First-principles data

When Pd2InGe (Pmn21) is calculated with PET-OMAD-S (machine-learned potential), the bulk modulus is 120 GPa.
We ran PET-OMat-S (machine-learned potential) on Ga2AlN2As (P3m1) and found that its bulk modulus is 106 GPa.
When FeCoB (Cm) is calculated with PET-OMat-S (machine-learned potential), the bulk modulus is 241 GPa.
When GaAl6Sb7 (R3m) is calculated with MACE-MPA-0+D3(BJ) (machine-learned potential), the bulk modulus is 61 GPa.
When SnSb2O6 (R3) is calculated with DFT-PBEsol, the bulk modulus is 45 GPa.
When Li7Ag2N3 (R-3m) is calculated with MACE-MPA-0+D3(BJ) (machine-learned potential), the bulk modulus is 71 GPa.
When Pt is calculated with revTPSS, the bulk modulus is 291 GPa. Experimentally, it has a bulk modulus of 288.4 GPa (extrapolated to 0 K).
We ran DFT (LDA) on TlGaPAs (Pmm2) and found that its bulk modulus is 66 GPa.